First-principles data

compound; space group; case; method; remark; result; measured
tin(II) phosphite; Cc, monoclinic; -; the study of doping limits (r2SCAN+rVV10, against HSE06's band edges); -; "n-type doping limit below the conduction band minimum 1.69 eV; EF − EV at the p-type doping limit 1.27 eV"; -
MnP-type iridium monosilicide; -; -; r2SCAN+rVV10; -; bulk modulus B0 237 GPa; -
Na2FeAlSi4O12; C2, monoclinic; -; r2SCAN+U; -; mean atomic volume 10.4 Å3/atom; -
BaZn2O3; Immm, orthorhombic; -; an optimally tuned hybrid (PBE-based, with a spin-orbit correction); -; computed Eg^dir − Eg (optimally tuned hybrid) 0.54 eV; -
ordered In0.5GaAl0.5O3; P21/m, monoclinic; (100) face, against: SiC; band alignment (HSE06, as a correction to r2SCAN); -; "HSE06 electron injection barrier from cubic SiC 0.71 eV; HSE06 valence band offset (hole barrier) from cubic SiC 1.05 eV; minimum band offset relative to cubic SiC at the most stable surface (HSE06) 0.71 eV"; -
Ba24FeZr5O36; P1, triclinic; -; r2SCAN; -; mean atomic volume 18.3 Å3/atom; -
ScSn3; Pm-3m, cubic; -; r2SCAN+rVV10; -; "shear modulus of elasticity 14 GPa; tensile modulus 40 GPa"; -
CsDyS2; R-3m, rhombohedral; -; optB86b-vdW; -; "crystal density 5.26 g/cm3; energy relative to competing phases -144 meV atom⁻¹"; -
Fe6Ga2Al; C2/m; (10-1) surface; r2SCAN; -; vacuum work function 3.94 eV; -
Y2MgO; R-3m, rhombohedral; -; HSE06; -; computed E_gap 0.00 eV; -
Ti6Tl2O; I4/mmm, tetragonal; -; r2SCAN; -; formation energy -0.69 eV per atom; -
YPdCd2; Cmcm, orthorhombic; (001) face; r2SCAN; -; E_surf 1.09 J/m²; -
K3NaSn3Se8; P4/nbm, tetragonal; -; r2SCAN+rVV10; -; formation energy -0.92 eV per atom; -
HoNiGa2; Cmcm; (010) surface, no spin; r2SCAN; -; vacuum work function 3.02 eV; -
Li2SnTeO6; Pnn2, orthorhombic; -; r2SCAN+rVV10; -; "shear modulus of elasticity 66 GPa; tensile modulus 166 GPa"; -
KTbGeS4; P21, monoclinic; -; r2SCAN; -; "crystal density 3.69 g/cm3; energy relative to competing phases -23 meV atom⁻¹"; -
ZrCo5Si3; P63/m; -; r2SCAN; -; "shear modulus of elasticity 105 GPa; tensile modulus 271 GPa"; -
Ni2AuSn4; R-3m; -; r2SCAN+rVV10; -; magnetic moment 0.00 μB/atom; -
Nb3NiSi3; C2/m; -; PBEsol; -; "crystal density 6.97 g/cm3; energy relative to competing phases 42 meV atom⁻¹; density of states at the Fermi level 0.53 per eV per atom"; -
monoclinic HfO2; P21/c; no spin; r2SCAN; -; mean atomic volume 11.5 Å3/atom; HfO2 (P21/c): volume = 11.53 Å³/atom (diffraction)
Ti2ZnN; Cmcm, orthorhombic; -; r2SCAN; -; "crystal density 5.78 g/cm3; energy relative to competing phases -8 meV atom⁻¹; cohesion energy 5.08 eV per atom; density of states at the Fermi level 0.52 per eV per atom"; -
In5Bi; R32, rhombohedral; -; r2SCAN; -; magnetic moment 0.00 μB/atom; -
KAgCO3; Ibca; -; r2SCAN; -; "elongation of the Wulff shape 1.92; flatness of the Wulff construction 1.11; Wulff area fraction of the main facet family 40 %; weighted surface energy of the Wulff shape 0.257 J/m²; formation energy E_f of 5 nm NPs -1.389 eV per atom; Wadell sphericity of the Wulff polyhedron 0.78"; -
Cs2CdSnTe4; I-42m; -; r2SCAN+rVV10; -; magnetic moment 0.00 μB/atom; -
AcTaO4; Cmc21; -; HSE06; -; magnetic moment 0.00 μB/atom; -
LaBiO3; R3c, rhombohedral; Va_O defect; the study of a defect (r2SCAN, against HSE06's band edges); -; mid-gap defect formation enthalpy ΔHf(V_O) under extreme oxygen-poor growth conditions 1.54 eV; -
pyrite-type CdSe2; Pa-3; -; G0W0 with spin-orbit coupling; -; computed E_gap 1.61 eV; -
TiCo4Ga3; I4/mmm, tetragonal; (100) face; r2SCAN; on (100), with the saddle 0.46 eV below the gas; dissociative adsorption barrier of gas-phase H2O (r2SCAN) 0.00 eV; -
Sr3In3Ga2; Cmcm, orthorhombic; -; r2SCAN; -; magnetic moment 0.00 μB/atom; -
chromium selenide bromide; Pmmn, orthorhombic; -; r2SCAN+rVV10; -; "elongation of the Wulff shape 1.89; flatness of the Wulff construction 3.37; Wulff area fraction of the main facet family 63 %; weighted surface energy of the Wulff shape 0.29 J/m²; formation energy E_f of 5 nm NPs -0.863 eV per atom; Wadell sphericity of the Wulff polyhedron 0.645"; -
RbBa2As5; Cmc21, orthorhombic; -; r2SCAN+rVV10; -; computed E_gap 0.49 eV; -
FeNi2; I41/amd; -; r2SCAN; -; mean atomic volume 11.0 Å3/atom; -